With r2SCAN meta-GGA, we obtain for scandium aluminum zirconium nitride (ScAlZr₁₂N₁₆) in P4/mmm, no. 123 an average volume per atom of 12.3 A^3/atom.
Experimentally, BaMg2Bi2 (P-3m1) has a volume of 33.63 Å³/atom (diffraction). With HSE06+D3, we obtain for BaMg2Bi2 in Pnma an average volume per atom of 31.3 A^3/atom.
Calculations on actinium tantalum oxide (AcTaO₄) in Cmc2₁, no. 36 with r2SCAN meta-GGA yield an average volume per atom of 14.2 A^3/atom.
With r2SCAN meta-GGA, we obtain for intermetallic PaRhSn in F4̄3m, no. 216 an average volume per atom of 23.6 A^3/atom.
With r2SCAN meta-GGA, we obtain for TiTaNb₂C₂N₂ in R3̄m, no. 166 an average volume per atom of 10.7 A^3/atom.
Calculations on CaHfTeO6 in P312 with r2SCAN meta-GGA yield an average volume per atom of 13.6 A^3/atom.
With r2SCAN meta-GGA, we obtain for Ti₃NbC₂N₂ in R3̄m, no. 166 an average volume per atom of 10.1 A^3/atom.
Calculations on Be₂Si₂AsP₃ in C2, no. 5 with HSE06 hybrid DFT yield an average volume per atom of 17.1 A^3/atom.
Experimentally, Lu2WO6 (P2/c) has a volume of 11.96 Å³/atom (300 K, diffraction). With r2SCAN meta-GGA, we obtain for lutetium tungsten oxide (Lu₂WO₆) in P2/c, no. 13 an average volume per atom of 11.9 A^3/atom.
With r2SCAN meta-GGA, we obtain for PbMo₄Re₂Se₂S₆ in P1̄, no. 2 an average volume per atom of 19.7 A^3/atom.
With r2SCAN meta-GGA, we obtain for intermetallic AgCd₃ in Pm3̄m, no. 221 an average volume per atom of 19.9 A^3/atom.
With r2SCAN meta-GGA, we obtain for Rb₃C₆F₂ in R3̄m, no. 166 an average volume per atom of 16.8 A^3/atom.
Calculations on magnesium platinum oxide (MgPt₃O₆) in Cmmm, no. 65 with HSE06 hybrid DFT yield an average volume per atom of 11.1 A^3/atom.
Calculations on Cs₃KSi₄As₄Te₄ in P4̄3m, no. 215 with r2SCAN meta-GGA yield an average volume per atom of 48.9 A^3/atom.
With r2SCAN meta-GGA, we obtain for Pt2HfO6 in Cmmm an average volume per atom of 11.5 A^3/atom.
Calculations on potassium manganese iron oxide (K₂Mn₃Fe₂O₁₀) in C2/m, no. 12 with r2SCAN+U yield an average volume per atom of 13.8 A^3/atom.